Calculated properties

Crystal	Symmetry	Case	Theory	Result	measured
BaLuP<sub>2</sub>O<sub>8</sub>	P-3m1	+1% equibiaxial strain in (0001)	HSE03+SOC	calculated E<sub>gap</sub> 0.00 eV	-
vanadium monosulfide (VS)	Pnma	-1.6% equibiaxial strain in (010)	r2SCAN meta-GGA	mean atomic volume 13.3 Å³/atom	unstrained VS (Pnma): volume 14.11 Å³/atom (diffraction)
Ta2TiWCo8	P-4m2	at 4 GPa	DFT-LDA	total magnetic moment per atom 0.10 μB/atom	-
Al<sub>2</sub>SSe<sub>2</sub>	Cc	+1% uniaxial deformation along [001]	r2SCAN meta-GGA	hole effective mass (harmonic mean over directions) 1.708 m₀; elastic strain energy 0.547 meV/atom; tension-positive uniaxial stress 0.744 GPa	-